First-principles data

| Crystal | Space group | Case | Theory | Remark | Highest Γ-point phonon frequency [cm^-1] | measured |
|---|---|---|---|---|---|---|
| SbTe4 | P4/mcc | - | DFT (PBE) | without LO-TO splitting | 153 | - |
| lead oxide PbO | - | freestanding sheet, +0.5% biaxial strain in its plane | DFT (PBE) | without LO-TO splitting | 448 | - |
| lead tin titanium oxide Pb₂SnTiO₆ | #99 | - | SevenNet-l3i5 (machine-learned potential) | without LO-TO splitting | 704 | - |
| Ga₂AlAs₂Sb | #44 | - | DFT (PBEsol) | without LO-TO splitting | 355 | - |
| zinc copper oxide ZnCuO₂ | #123 | - | DFT (PBE) | without LO-TO splitting | 663 | - |
| tausonite (SrTiO₃) | - | +2% biaxial strain in the (001) plane, other dimensions held | DFT (PBE) | without LO-TO splitting | 487 | unstrained SrTiO3 (cubic perovskite, Pm-3m): highest zone-centre phonon 546 cm⁻¹ (earlier experimental reports) |
| HfTi₅C₃N₃ | #8 | - | PET-MAD-S 1.6 (machine-learned potential) | without LO-TO splitting | 713 | - |
| indium aluminum antimonide InAlSb₂ | #31 | -0.75% biaxial strain in the (100) plane | SevenNet-l3i5 (machine-learned potential) | without LO-TO splitting | 269 | - |
| tin silicide SnSi₅ | #156 | - | PET-OMAD-S (machine-learned potential) | without LO-TO splitting | 474 | - |
| cubic SrZrO₃ | - | - | DFT (PBE) | without LO-TO splitting | 531 | - |
| ReO3-type WO₃ | - | - | DFT (PBE) | without LO-TO splitting | 550 | - |
| NiAs-type PtSb | - | -1% biaxial strain in the (11-20) plane | PET-OMAD-S (machine-learned potential) | without LO-TO splitting | 193 | - |
| LiCrAsBr | P3m1 | - | DFT (PBE) | without LO-TO splitting | 312 | - |
| gallium aluminum phosphide GaAl₂P₃ | #156 | - | PBE+D3 | without LO-TO splitting | 446 | - |
| Bi2Te2Se | - | sheet, +2% biaxial strain in its plane | DFT (PBE) | without LO-TO splitting | 145 | - |
| PdAs2 | I4/mmm | +2.4% biaxial strain in the (001) plane, other dimensions held | vdW-DF-cx | without LO-TO splitting | 142 | - |